Calculated properties

When unstrained SnS1.25Se0.75 (alloy, P-3m1) is measured, the optical gap is 1.71 eV (300 K, piezoreflectance). PBE+D3(BJ) gives Sn4S5Se3 (Cm) (-1.5% uniaxial strain along [010]) a calculated smallest direct gap of 0.821 eV.

DFT-PBE predicts that Nb$_2$CN (C2/m, no. 12) (+1.5% [100] uniaxial strain) has a calculated E$_{gap}$ of 0.0 eV.

MACE-MPA-0 (machine-learned potential) gives ScInGa$_2$O$_6$ (Cm, no. 8) (+1% (001) biaxial strain) an average volume per atom of 13 A^3/atom.

PET-OMAD-S (machine-learned potential) predicts that Ga2AlSb3 (P3m1) (P3m1 order with 33% unlike pairs) has an energy measured from that of the P3m1 ordering with an unlike-pair fraction of 17% of 0.750 meV/atom.